According to r²SCAN+D3(BJ), NaRbK2OI2 (I4mm) has a m_e* of 0.35 mₑ. According to DFT (PBEsol), Ru2Rh (P63/mmc) has a theoretical band-gap energy of 0.00 eV. According to DFT (r2SCAN), MgS (R3m) has a min. optical phonon freq. at Γ (imag. as negative) of 79.41 cm⁻¹, a direction-averaged optical dielectric constant of 3.759, a static refractive index n(0) averaged over directions of 1.939 and a signed birefringence (n_ε − n_ω) of 0.014. Experiment gives MgS (B1, Fm-3m) a refractive index of 2.271 (at 589 nm). Experiment gives MgS (rock-salt, Fm-3m) an electronic permittivity of 5.11. According to DFT (PBEsol), Y4Te3SeS3 (C2) (remark: doubtful: the cell and its end members may not have kept one structure) has an enthalpy of mixing ΔH_mix from the C2/m end members Y4Te3S4 and Y4Te3Se4 of 3.577 meV/atom. According to DFT (r2SCAN), Bi4O7 (P-1) (biaxially strained by +3% in the (100) plane) has a min. optical phonon freq. at Γ (imag. as negative) of 37.35 cm⁻¹, a direction-averaged optical dielectric constant of 5.938 and a static refractive index n(0) averaged over directions of 2.437. According to DFT (PBEsol), ordered Sr2OI0.5Br1.5 (Cm) (remark: doubtful: two programs disagree under PBEsol) has a directional harmonic mean hole mass ⟨1/m_h*⟩⁻¹ of 1.276 mₑ. According to PET-OMat-S+D3(BJ) (machine-learned potential), CsLaTe2 (R3m) has a ΔE_f of -1.46 eV/atom. According to HSE03, TiNH (F-43m) (+4.5% shear strain between [001] and [110]) has a theoretical direct band gap of 1.396 eV, a strain energy of 2.119 meV/atom and a stress in shear of 1.952 GPa. At the SCAN+rVV10 level, TaRu3 (I4/mmm) (same cell size and shape as WRu3) shows a density of states N(E) averaged over approximately E_F ± 0.2 eV of 0.915 states/eV per atom and an avg. Fermi velocity v_F of 4.960 10⁵ m/s. At the SCAN level, LuTi2InC (P4/mmm) (remark: doubtful: it includes the strain energy of another functional's geometry) shows a ΔE_f of -0.63 eV/atom. At the r²SCAN+D3(BJ)-ATM level, La4Sc (R-3m) (at 2 gigapascals) shows a density of states N(E) averaged over approximately E_F ± 0.2 eV of 1.448 states/eV per atom. According to DFT-LDA, NiB (nickel monoboride) (P21/m) has an atomic volume of 7.7 A^3/atom. Experiment gives NiB (Cmcm) a volume of 8.02 Å³/atom (diffraction). According to DFT (PBEsol), YSc5C4 (C2/m) has an atomic volume of 16.9 A^3/atom. At the DFT (PBEsol) level, Ti2ZnGa (I4/mmm) (on the lattice of Ti2ZnSn) shows a phonon contribution to the basal-plane electrical resistivity at 300 K of 22.66 μΩ·cm, a phonon contribution to the c-axis resistivity at 300 K of 51.65 μΩ·cm, an electron-phonon interaction constant lambda of 0.431 and a 300 K electron mean free path of 3.830 nm. According to DFT (r2SCAN), CoRhAg2Te8 (C2/m) has a mean Rh–neighbor distance (6 nearest neighbors) of 2.674 angstrom and a mean Co–neighbor distance (6 nearest neighbors) of 2.584 angstrom. At the sX-LDA level, GeSi2 (I41/amd) (+1% axial strain in the [100] direction) shows a theoretical direct band gap of 0.645 eV.